DFT-r2SCAN gives KMg4Bi3 (P4/mmm, tetragonal) a calculated band gap of 0.79 eV.

DFT-r2SCAN predicts that Ga2AlB2P5 (R3m, rhombohedral) has a lowest optical phonon at the zone centre (negative if imaginary) of 68.88 cm⁻¹.

DFT (LDA) gives Cd2YAsO6 (R3, rhombohedral) a calculated smallest direct gap of 1.996 eV.

DFT-HSE06 predicts that SnTi3C2Ge2 (Pmm2, orthorhombic) has a formation energy of 0.16 eV/atom.

DFT-HSE06 gives Sr6AuN (C2/m, monoclinic) a calculated band gap of 0.00 eV.

DFT-r2SCAN predicts that CrAlCl6 (R-3, rhombohedral) has a mean electron effective mass of 2.52 m_e.

PET-OMAD-S (machine-learned potential) predicts that ordered AgI0.5Cl0.5 (P4/mmm, tetragonal) has a volume of 23.8 Å³/atom.

DFT-r2SCAN predicts that Nb3WO8 (Pm-3m, cubic) has a lattice constant a of 4.955 Å, a density of 8.062 g/cm³, a mean distance to the nearest neighbour of 2.118 Å, a shortest distance from W to its first shell of neighbours of 2.104 Å and a longest distance from W to its first shell of neighbours of 2.104 Å.

optB88-vdW gives BaPd2Ge (R-3m) (remark: doubtful) a mean Fermi velocity of 5.531 10⁵ m/s.

r2SCAN+D3(BJ) gives Na3Bi2SbTe6 (C2/m, monoclinic) (remark: doubtful) a hole mass (harmonic mean over directions) of 0.868 m_e.

DFT-HSE06 predicts that ordered Sn0.5Ge0.5 (P3m1, trigonal) (at 4.5 GPa) has a volume of 27.0 Å³/atom.

DFT-PBEsol predicts that Ga2Al5P4Sb3 (R3m, rhombohedral) ((11-20) in-plane biaxial strain of +4.5%) (remark: without LO-TO splitting) has a highest zone-center phonon frequency of 395 cm-1.

AM05 predicts that RuCu2Al2 (P3m1) has a density of states within about 0.2 eV of the Fermi level of 0.456 states/eV per atom.

optB88-vdW predicts that Cs2BiOF5 (I4mm) (remark: doubtful: it includes the strain energy of another functional's geometry) has a formation energy of -2.33 eV/atom.

When Zr3Au (Pm-3n) is measured, the volume is 20.64 Å³/atom (diffraction). DFT-HSE06 predicts that A15 Zr3Au (Pm-3n, cubic) has a volume of 20.9 Å³/atom.

WC predicts that MgScCu3Ag (R3m, rhombohedral) has a density of states within about 0.2 eV of the Fermi level of 0.543 states/eV per atom.

DFT-PBEsol gives SrMgCu2Si2 (P-3m1, trigonal) (remark: without LO-TO splitting) a highest zone-center phonon frequency of 310 cm-1.

r2SCAN+SOC gives Ti3InB4 (Pmmm, orthorhombic) a density of states within about 0.2 eV of the Fermi level of 0.384 states/eV per atom.

PET-OMat-S (machine-learned potential) predicts that HfIrCoIn (Imm2) has a volume of 16.5 Å³/atom.

DFT-PBEsol predicts that ordered Mg0.75Hg0.25Te (P-43m, cubic) has a birefringence (extraordinary less ordinary index) of 0.000.

r2SCAN+D4+SOC predicts that Ag2O3 (Fdd2, orthorhombic) (under uniaxial strain of +3% in the [001] direction) has an energy relative to the unstrained cell of 1.301 meV/atom and a uniaxial stress, positive in tension of 1.136 GPa.

DFT-r2SCAN gives Ba2CuNiO4 (C2/m) (-2% biaxial strain in the (001) plane) a volume of 15.5 Å³/atom.

DFT-r2SCAN predicts that CaZrBi2 (R-3m, rhombohedral) (under uniaxial strain of -1.2% in the [1-100] direction) (remark: without LO-TO splitting) has a highest zone-center phonon frequency of 181 cm-1.

DFT-HSE06 gives Zr3S3Se2Te (P3m1, trigonal) a density of states within about 0.2 eV of the Fermi level of 0.154 states/eV per atom.

rev-vdW-DF2 predicts that TaNb (Fd-3m) (remark: without LO-TO splitting) has a highest zone-center phonon frequency of 203 cm-1.

DFT-PBEsol predicts that Pd3FeZn2 (P4/mmm, tetragonal) has a volume of 13.6 Å³/atom.

DFT-r2SCAN predicts that Zn2SnTe2Se2 (P2, monoclinic) (at 4 GPa) has a longest distance from Se to its first shell of neighbours of 2.556 Å and a change in volume of -8.284 %.

OFR2 gives CaLa2Ni2 (P2/m, monoclinic) a volume of 25.9 Å³/atom.

PET-OMAD-S (machine-learned potential) predicts that ScZr2AgCu2Al3 (Amm2) has a lowest optical phonon at the zone centre (negative if imaginary) of 118.0 cm⁻¹.

DFT-PBEsol predicts that Zn2SnSe4 (I-4, tetragonal) has a volume of 24.7 Å³/atom.

r2SCANh predicts that Cs2Na3LiBiAs (Pm, monoclinic) has a volume of 35.6 Å³/atom.

DFT-PBEsol gives MgScCo3Ni (R3m) an energy of mixing from MgScNi4 and MgScCo4 in the F-43m structure of 4.653 meV/atom, a Poisson's ratio (Hill average) of 0.292, a longitudinal speed of sound in a polycrystal of 6.064 km/s, a transverse speed of sound in a polycrystal of 3.287 km/s and an elastic Debye temperature of 466.2 K.